{"compound": "Y2S2Te", "space_group": "P-3m1", "method": "DFT (LDA)", "atomic volume [Å³ per atom]": 24.8}
{"compound": "GaI5Na4", "space_group": "I4/m", "method": "DFT (PBEsol)", "hole effective mass (harmonic mean over directions) [m₀]": 0.520, "G_VRH [GPa]": 9.05, "isotropic Young's modulus in the Voigt–Reuss–Hill (VRH) scheme [GPa]": 23.24, "Poisson's ratio (Voigt–Reuss–Hill average)": 0.283, "isotropic aggregate V_P [km s⁻¹]": 2.737}
{"compound": "LiO2", "space_group": "P21/c", "method": "DFT (PBEsol)", "atomic volume [Å³ per atom]": 9.7, "experiment": "LiO2 (Fm-3m): volume = 8.59 Å³/atom (diffraction)"}
{"compound": "K2Sb2Th", "space_group": "P-3m1", "method": "HISS+SOC", "remark": "doubtful", "electron effective mass [m₀]": 0.58}
{"compound": "GaSe", "space_group": "Pnnm", "method": "DFT (r2SCAN)", "crystallographic density D_x [g/cm³]": 4.691, "nearest-neighbor distance averaged over all atoms [angstrom]": 2.452, "c lattice constant [angstrom]": 3.840, "average of the 4 shortest interatomic distances from the Ga site [angstrom]": 2.456, "experiment": "GaSe (phase not stated): density = 5.03 g/cm³ (298 K)"}
{"compound": "ScPdSn", "space_group": "F-43m", "method": "MS2", "density of states within about 0.2 eV of the Fermi energy [states/eV per atom]": 0.869, "mean Fermi speed [10⁵ m/s]": 3.699}
{"compound": "ordered BaSn0.5Ge0.5", "space_group": "Amm2", "method": "HSEsol", "theoretical energy gap [eV]": 0.00}
{"compound": "CMgScSnTi", "space_group": "Pmmm", "method": "DFT (PBEsol)", "incompressibility [GPa]": 112}
{"compound": "AgFSeSn", "space_group": "P4/nmm", "method": "DFT (PBEsol)", "hole effective mass (harmonic mean over directions) [m₀]": 0.404}
{"compound": "AuC2Hf4P", "space_group": "P-6m2", "method": "OFR2", "ΔE_f [eV per atom]": -1.03}
{"compound": "IrAlO4", "space_group": "Cmmm", "method": "SevenNet-l3i5 (machine-learned potential)", "ΔE_f [eV per atom]": -1.62}
{"compound": "NbRuTaV", "space_group": "P4mm", "system": "at the lattice parameters of TaVMoRu", "method": "HSEsol", "lowest q = 0 optical phonon frequency ν_opt (minus sign if imaginary) [cm⁻¹]": 149.6}
{"compound": "Pb2Se2TeZn", "space_group": "P-3m1", "system": "at the lattice parameters of Pb2CdSe2Te", "method": "DFT (LDA)", "theoretical energy gap [eV]": 0.00}
{"compound": "Br6MoNa2", "space_group": "R-3", "method": "DFT (LDA)", "net magnetic moment μ [Bohr magnetons per atom]": 0.22}
{"compound": "ordered Hg0.6Mg0.4Se", "space_group": "R3m", "method": "optPBE-vdW", "atomic volume [Å³ per atom]": 29.5}
{"compound": "CoPtRh2", "space_group": "I-4m2", "system": "at the lattice parameters of RuRh2Pt", "method": "PBEsol+SOC", "theoretical energy gap [eV]": 0.00}